Computed values

crystal, symmetry, system, method, remark, result, experiment
Rh2Ga2Ge, P-3m1, -, DFT-PBEsol, -, frequency of the lowest Γ-point optical mode (negative values denote imaginary frequencies) 122.6 cm⁻¹, -
monoclinic Pt₂PbSrBa₂O₆, Cm, biaxially strained by -0.8% in the (010) plane, DFT-r2SCAN, without LO-TO splitting, highest-frequency Γ mode without LO–TO splitting 573 cm⁻¹, -
1T-HfS₂, P3̄m1, shear strain of +4.5% between the [11̄00] and [112̄0] directions, rVV10, -, frequency of the lowest Γ-point optical mode (negative values denote imaginary frequencies) 127.6 cm⁻¹; direction-averaged lattice contribution to the thermal conductivity at 300 K 10.02 W/mK; lattice contribution to the thermal conductivity normal to the c axis at 300 K 13.52 W/mK; Tr(κL)/3 at 300 K with zero isotopic mass variance 10.07 W/mK, -
monoclinic AlGa₂P₂Sb, Cm, -, r2SCAN+D3(BJ), -, calculated energy band gap 1.10 eV, -
orthorhombic strontium oxide SrO₂, Immm, under 2.5 GPa, DFT-PBEsol, -, cell volume per atom 14.6 Å3/atom, SrO2 (I4/mmm) at ambient pressure: volume = 13.76 Å³/atom (diffraction)
cubic Be₄SO₃, P4̄3m, -, DFT-PBEsol, -, "G_VRH 113.9 GPa; Young's modulus E in the Hill approximation 278.6 GPa; maximum phonon frequency at Γ (simulation cell) 945.5 cm⁻¹; energy of mixing ΔE_mix (reference states: BeS and BeO, both in space group F4̄3m) 271.3 meV/atom; Poisson's ratio (Voigt–Reuss–Hill average) 0.223; polycrystalline longitudinal sound velocity 10.64 km/s", -
orthorhombic SiCN₂, Pmn2₁, "(001) biaxial strain, ε∥ = +3%, ε⊥ = 0", DFT-r2SCAN, without LO-TO splitting, highest-frequency Γ mode without LO–TO splitting 1124 cm⁻¹, -
rhombohedral titanium boride Ti₂B, R3̄m, -, DFT-PBEsol, without LO-TO splitting, highest-frequency Γ mode without LO–TO splitting 560 cm⁻¹, -